Computed values

r²SCAN+rVV10 run on hexagonal Y5Sn3 in P6_3/mcm, #193 (remark: the magnetic order is undecided) finished: maximum magnetic moment on an individual atom = 0.03 Bohr magnetons, μ0M = 0.01 T, absolute DOS spin polarization at EF = 0.00 %, energy by which FM order is favored over the best competing order = 0.0 meV per magnetic atom
r2SCAN meta-GGA run on trigonal Ag2InGaO4 in P-3m1, #164 finished: volume = 13.3 A^3/atom
TASK run on monoclinic SrGa2As2 in P2/m, #10 finished: theoretical difference between the minimum direct gap and the fundamental gap with the TASK functional = 0.00 eV
HSE06 hybrid DFT run on monoclinic Ca2TiSnO6 in P2_1/c, #14 finished: volume = 11.7 A^3/atom
r2SCAN meta-GGA run on tetragonal Hf5Hg3 in P4/mmm, #123 finished: volume = 21.3 A^3/atom
r2SCAN meta-GGA run on cubic Cu6MoO8 in Pm-3, #200 (remark: the magnetic order is undecided) finished: maximum magnetic moment on an individual atom = 1.22 Bohr magnetons, μ0M = 0.00 T
a search for surface states (r²SCAN+rVV10) run on GeSiTe3 in P21/c (remark: may differ on a face or cut of like energy) finished: theoretical total extent of surface states into the band gap = 0.00 eV, theoretical energy by which filled surface states extend into the bandgap = 0.00 eV, theoretical in-gap extent of unoccupied surface states below the bulk CBM = 0.00 eV
r2SCAN meta-GGA run on RbMgBO3 in P213 finished: depth of the hole polaron level = 2.81 eV, self-trapping energy for holes = 1.027 eV
r2SCAN meta-GGA run on cubic CuSe2 in Pa-3, #205 finished: volume = 19.2 A^3/atom [measured: CuSe2 (Pnnm): volume 19.43 Å³/atom (diffraction)]
r²SCAN+rVV10 run on rhombohedral NdAg3Te3 in R-3, #148 (remark: 4f levels left out) finished: theoretical band gap Eg = 1.29 eV
r²SCAN+rVV10 run on HgTeSe2 in C2/m finished: E_f = -0.12 eV per atom
r2SCAN meta-GGA run on orthorhombic Cs2Te in Pnma, #62 finished: magnetization M = 0.00 μB per atom